First-principles data

La3Au3Bi2SbH3 [R3]
functional: WC
calculated minimum direct band gap: 0.555 eV

wurtzite beryllium telluride [#186], +2.4% biaxial strain parallel to (0001)
functional: N12-SX
calculated minimum direct band gap: 3.170 eV
measured: unstrained BeTe (F-43m): smallest direct gap 4.1 eV (298 K)

rhombohedral indium aluminum arsenide In$_{3}$Al$_{2}$As$_{5}$ [#160], ε = +4.5% along [0001], all other strain components zero
functional: GW (G0W0@r2SCAN)
calculated minimum direct band gap: 0.593 eV

tetragonal PbHg$_{4}$Se$_{2}$Te$_{3}$ [#119]
functional: HSE
calculated minimum direct band gap: 0.496 eV
hole effective mass (harmonic mean over directions): 0.153 mₑ

monoclinic Mg$_{2}$AsP$_{3}$ [#5]
functional: r²SCAN
calculated minimum direct band gap: 1.440 eV

Sn2OH2 [C2/m], on the lattice of Sn2OF2
functional: r²SCAN
calculated minimum direct band gap: 0.551 eV

ZrPb2S5Se [P3m1]
functional: HSE06+D3(BJ)
calculated minimum direct band gap: 1.170 eV
hole effective mass (harmonic mean over directions): 0.612 mₑ
G$_{VRH}$: 20.73 GPa
polycrystalline Young's modulus (Hill): 53.34 GPa
elastic tensor component C$_{11}$: 119.9 GPa
elastic tensor component C$_{12}$: 35.91 GPa

Cu2CdGeTe4 [I-42m], +0.8% uniaxial strain along [001]
functional: GW (G0W0@HSE06)
calculated minimum direct band gap: 0.653 eV

monoclinic CdSbP [#5], +1% uniaxial strain parallel to [100]
functional: r²SCAN
calculated minimum direct band gap: 1.087 eV

BaZrSi2O7 [C2]
functional: GGA-PBEsol
calculated minimum direct band gap: 4.612 eV

monoclinic gallium(III) oxide, +1.2% biaxial strain parallel to (100)
functional: B3PW91
calculated minimum direct band gap: 4.364 eV
measured: unstrained Ga2O3 (β, C2/m): smallest direct gap 4.9 eV (ARPES)

monoclinic ScBiSb$_{2}$Se$_{2}$Te$_{4}$ [#6], +1% biaxial strain parallel to (010)
functional: r2SCAN+D3(BJ)
calculated minimum direct band gap: 1.034 eV

rhombohedral indium gallium yttrium nitride InGaY$_{2}$N$_{4}$ [#160]
functional: HISS
calculated minimum direct band gap: 2.293 eV

trigonal Se [P3121], at 4 GPa
functional: HSE12
calculated minimum direct band gap: 1.273 eV
measured: Se (P3221) at ambient pressure: smallest direct gap 1.95 eV (at an unstated temperature)

cubic cesium strontium calcium hydride Cs$_{2}$SrCaH$_{6}$ [#225]
functional: HSE
calculated minimum direct band gap: 4.093 eV

FrInSe2 [R-3m]
functional: HSE
calculated minimum direct band gap: 1.751 eV
hole effective mass (harmonic mean over directions): 0.578 mₑ

Ga4S4TeSe [Imm2]
functional: HSE
calculated minimum direct band gap: 3.109 eV

orthorhombic In$_{3}$AlP$_{2}$As$_{2}$ [#38], +1% uniaxial strain parallel to [001]
functional: HSE
calculated minimum direct band gap: 1.247 eV
elastic strain energy: 0.516 meV atom⁻¹
tension-positive uniaxial stress: 0.654 GPa

rhombohedral Al$_{2}$B$_{2}$P$_{3}$Sb [#160]
functional: r²SCAN
calculated minimum direct band gap: 0.930 eV

orthorhombic AlBP$_{2}$ [#31]
functional: evGW0@r2SCAN
calculated minimum direct band gap: 1.526 eV

tetragonal BSi$_{2}$P [#122], at 4 gigapascals
functional: GGA-PBEsol
calculated minimum direct band gap: 0.165 eV

hexagonal scandium gold oxide ScAuO$_{2}$ [#194], -1% biaxial strain parallel to (0001)
functional: AM05
calculated minimum direct band gap: 2.014 eV

trigonal cadmium beryllium zinc sulfide CdBeZn$_{2}$S$_{4}$ [#156], +4.5% shear, axes [1-100] and [0001]
functional: rMGGAC
remark: doubtful: the differences between the cells may be largely numerical noise or rounding
calculated minimum direct band gap: 2.885 eV

rhombohedral barium hexafluoronickelate(IV) (BaNiF$_{6}$) [#166], +1% uniaxial strain parallel to [1-100]
functional: r²SCAN
calculated minimum direct band gap: 2.221 eV